First-principles data

* La2Co2PbGe3Si2 in No. 46: HSE06 (remark: doubtful: it includes the strain energy of another functional's geometry) energy relative to the C2 order -5.062 meV/atom
* Zr2Pt3SSe9 in Cm: LDA mean electron mass 0.61 m_e
* VW4S9Te in No. 160: rev-vdW-DF2 density of states within about 0.4 eV of the Fermi level 0.174 states/eV per atom, spin polarisation near the Fermi level -17.77 %, largest spin moment on one atom 0.694 μB
* TaTiCo6 in Pmm2, +2% biaxial strain in the (001) plane: PBEsol lattice constant a 4.138 Å, lattice constant b 5.133 Å, lattice constant c 4.425 Å, density 10.29 g/cm³, mean distance to the nearest neighbour 2.451 Å, shortest distance from Ti to its first shell of neighbours 2.494 Å
* AgCrP2S6 in No. 13, +2.4% [001] uniaxial strain, lateral dimensions fixed: rev-vdW-DF2 (remark: not the ground state; doubtful) hole mass (harmonic mean over directions) 1.171 m_e
* Ti3MoNi4 in No. 166: PBEsol calculated band gap 0.0 eV
* Ti3Al3CN5 in No. 156: PBEsol volume 9 Å³/atom
* pre-perovskite PbTiO3 in No. 87: HSEsol calculated smallest direct gap 3.445 eV
* Sb2AsTe in No. 166: TM (remark: doubtful) density of states within about 0.2 eV of the Fermi level 0.549 states/eV per atom, mean Fermi velocity 10.32 10⁵ m/s
* InIrLi2 in No. 139: PBEsol (remark: doubtful) density of states within about 0.2 eV of the Fermi level 0.375 states/eV per atom, mean Fermi velocity 7.184 10⁵ m/s
* ordered Mg0.125Zn0.875O in No. 8, biaxial ε∥ = +0.8%, (100) plane: vdW-DF-C09 mean electron mass 0.18 m_e
* Sc3Pd2Sn4 in No. 174: AM05 volume 21 Å³/atom
* L12 Fe3Ga in No. 221, uniaxial strain ∥ [111]: -0.75%: PBEsol lattice constant a 3.593 Å, density 8.493 g/cm³, mean distance to the nearest neighbour 2.533 Å, shortest distance from Ga to its first shell of neighbours 2.533 Å, longest distance from Ga to its first shell of neighbours 2.549 Å, mean transverse strain 0.163 %; vs experiment: unstrained Fe3Ga (Pm-3m): a = 3.679 Å (diffraction)
* ordered ScSe0.2S0.8 in No. 71, -1.5% [100] uniaxial strain, lateral dimensions fixed: r2SCAN-L density of states within about 0.2 eV of the Fermi level 0.572 states/eV per atom
* Nb2Fe3Mo in No. 166: RPA@r2SCAN energy of formation 0.0 eV/atom
* ZnMnAsO in No. 129, parallel spin alignment: LDA largest spin moment on one atom 3.317 μB